{"compound": "C1 Mg1 Ti1 Zr2", "space_group": "P4/mmm", "method": "PET-OMAD-S (machine-learned potential)", "remark": "without LO-TO splitting", "highest zone-center phonon [cm-1]": 606}
{"compound": "NiIn2", "space_group": "Fm-3m", "system": "+2% biaxial strain in the (001) plane, other dimensions held", "method": "r²SCAN+rVV10", "density of states within about 0.2 eV of the Fermi level [states/eV per atom]": 0.440, "mean Fermi velocity [10⁵ m/s]": 9.841, "energy relative to the unstrained cell [meV/atom]": 10.19, "mean in-plane stress, positive in tension [GPa]": 4.012}
{"compound": "CaPdF6", "space_group": "Fm-3m", "method": "SevenNet-0 (machine-learned potential)", "lowest optical phonon at the zone centre (negative if imaginary) [cm⁻¹]": -74.95}
{"compound": "O1 Sr3 Te2", "space_group": "P-3m1", "method": "DFT-HSE06", "volume [Å³/atom]": 30}
{"compound": "Au2Nb3", "space_group": "I4/mmm", "system": "at 3 GPa", "observed": "Au2Nb3 (I4/mmm) at ambient pressure: volume = 17.34 Å³/atom (diffraction)", "method": "DFT-PBEsol", "volume [Å³/atom]": 17}
{"compound": "HfZrMo4", "space_group": "F-43m", "method": "DFT-r2SCAN", "lattice constant a [Å]": 7.569, "density [g/cm³]": 10.01, "mean distance to the nearest neighbour [Å]": 2.830}
{"compound": "MgZn3S2Te2", "space_group": "C2", "system": "-1.6% uniaxial strain along [100]", "method": "DFT-HSE06", "remark": "without LO-TO splitting", "highest zone-center phonon [cm-1]": 345}
{"compound": "tantalum pentoxide (Ta2O5)", "space_group": "Pmmn", "system": "ε_[010] = +1.5%, uniaxial", "method": "DFT-r2SCAN", "energy relative to the unstrained cell [meV/atom]": 2.397, "uniaxial stress, positive in tension [GPa]": 3.679}